Computed values

HfO8Si3 (C2/m) by HSE06@PBE -> theoretical lowest direct band-gap energy E_dir 5.427 eV
tausonite (STO) by GGA-PBE -> unit-cell edge length a 3.942 Å, D_calc 4.972 g/cm^3, mean nearest-neighbour distance 2.135 Å, min. Ti–1NN distance 1.971 Å, longest Ti bond length in the first coordination shell 1.971 Å; vs experiment: a = 3.905 Å (cubic perovskite, bulk), density = 5.13 g/cm³ (specific gravity)
N2OZr2 (I4/mmm) by WC (remark: doubtful: it includes the strain energy of another functional's geometry) -> enthalpy of formation -2.21 eV per atom
As3Cr2Hg4I3 (Pm), spins antiparallel between neighbouring (010) planes by GGA-PBEsol -> D_calc 7.185 g/cm^3, mean nearest-neighbour distance 2.578 Å
Ag2NbO6Ta (R-3), at the lattice parameters of Na2TaNbO6 by GGA-PBEsol -> lowest q = 0 optical phonon frequency ν_opt (minus sign if imaginary) -86.36 cm^-1, relative permittivity ε_r (electronic contribution, averaged over directions) 7.708, zero-frequency electronic refractive index (directional average) 2.776
caesium carbonate (P6_3/mcm) by r²SCAN -> enthalpy of formation -1.81 eV per atom; vs experiment: Cs2CO3 (P21/c): formation enthalpy = -271.88 kcal/mol (298 K)
BNbO4 (I4_1/amd) by GGA-PBEsol -> enthalpy of formation -2.67 eV per atom
MnCo2Ni (Pmma), +2% uniaxial strain along [010] by MEAM (force field) -> strain energy per atom 2.190 meV/atom, uniaxial stress (tension positive) 3.175 GPa
MoSSe, ultrathin sheet by HSE -> theoretical lowest direct band-gap energy E_dir 2.237 eV
platinum(IV) sulfide (P-3m1) by PBE+D3(BJ) (remark: without LO-TO splitting) -> highest phonon wavenumber at q = 0 (without LO–TO splitting) 330 cm^-1; vs experiment: PtS2 (P-3m1): highest zone-centre phonon = 343 cm⁻¹ (film, Raman)
F6Mg2Ni2O (Fd-3m) by PBE+U -> largest local spin magnetic moment μ_spin 1.830 μB
Cl2FeH4O2 (C2/m) by HSEsol -> magnetization M 0.44 μB/atom; vs experiment: saturation moment per atom = 0.4722 μB (in a saturating field, 4 K, static-field magnetization)
Si4GeC3 (Cm), -1.5% uniaxial strain along [010] by GGA-PBE (remark: doubtful) -> strain energy per atom 2.680 meV/atom
aluminium phosphide, ultrathin sheet by r²SCAN -> lowest q = 0 optical phonon frequency ν_opt (minus sign if imaginary) 92.81 cm^-1
S5SeTaW2, ultrathin sheet by rSCAN -> electronic DOS in a window of about ±0.2 eV centered on the Fermi energy 0.324 states/eV per atom
AlCoMnNb (F-43m), biaxially strained by -1% in the (001) plane by GGA-PBEsol (remark: without LO-TO splitting) -> highest phonon wavenumber at q = 0 (without LO–TO splitting) 349 cm^-1